Calculated properties

compound & space group & case & method & remark & result & experimental value \\
\hline
BaRhAg2 & R-3m & - & DFT-PBEsol & - & elastic constant C13 17.09 GPa; elastic constant C33 84.19 GPa; elastic constant C44 8.78 GPa; Drude plasma energy ħω_p averaged over directions 3.877 eV; free-carrier plasma energy in the ab plane 4.415 eV; unscreened plasma frequency along c 2.474 eV & - \\
Be & P63/mmc & - & DFT (r2SCAN) & - & calculated band gap 0.00 eV & band gap = 0 eV (a metal, no gap) \\
monoclinic CsLiMgS₂ & #12 & - & DFT (LDA) & - & cell volume per atom 23.6 Å^3/atom & - \\
trigonal ordered Ge₀.₅SiSn₀.₅C & #156 & [1-100]–[11-20] shear strain: +3.6% & HSE12s & - & calculated band gap 0.00 eV & - \\
tetragonal F₅GaIn₂ & #107 & -1% [110] uniaxial strain & rVV10 & - & cell volume per atom 19.9 Å^3/atom & - \\
Zr4CuZn & P4/mmm & - & DFT (r2SCAN) & without LO-TO splitting & highest phonon wavenumber at q = 0 (without LO–TO splitting) 208 cm⁻¹ & - \\
rhombohedral ordered HgSe₀.₅Te₀.₅ & #160 & - & sX-LDA & - & calculated band gap 0.00 eV & - \\
orthorhombic AgAu₃Te₂Y₄ & #44 & - & DFT (r2SCAN) & - & vL (polycrystal) 3.304 km s⁻¹; polycrystalline transverse sound velocity 1.363 km s⁻¹; Debye temperature from elastic constants 153.7 K & - \\
rhombohedral Pb₃S₃Te₂Zn₂ & #160 & lattice fixed to that of Pb₃Cd₂S₃Te₂ & BEEF-vdW & doubtful: the cells may differ in a second way, such as a distortion that only some of them made, so their differences needn't come from the stated change & calculated band gap 0.27 eV & - \\
tetragonal Na₂SiTe₄Zn & #82 & - & r²SCAN+rVV10 & - & ΔEf -0.59 eV per atom & - \\
B19 IrW & #51 & (100) biaxial strain, ε∥ = +1.5%, ε⊥ = 0 & WC & - & electronic DOS in a window of about ±0.2 eV centered on the Fermi energy 0.648 states/eV per atom; average vF 5.525 10⁵ m/s & - \\
tetragonal Al₂InLaSi & #107 & - & DFT (r2SCAN) & - & ρλ product along [001] 15.59 10⁻¹⁶ Ω m² & - \\
orthorhombic ordered MgNi₂As₀.₅P₁.₅ & #38 & - & DFT (r2SCAN) & - & lowest ω_opt(Γ) (< 0 if imaginary) 79.55 cm⁻¹ & - \\
orthorhombic AlLaZn & #46 & - & vdW-DF2 & - & electronic DOS in a window of about ±0.2 eV centered on the Fermi energy 0.465 states/eV per atom & - \\
fluorite-type PtAl2 & Fm-3m & - & MACE-MPA-0 (machine-learned potential) & - & cell volume per atom 17.4 Å^3/atom & volume = 17.20 Å³/atom (diffraction) \\
TiFeO3 & R3c & - & rVV10 & - & magnetization M 0.00 Bohr magnetons per atom & - \\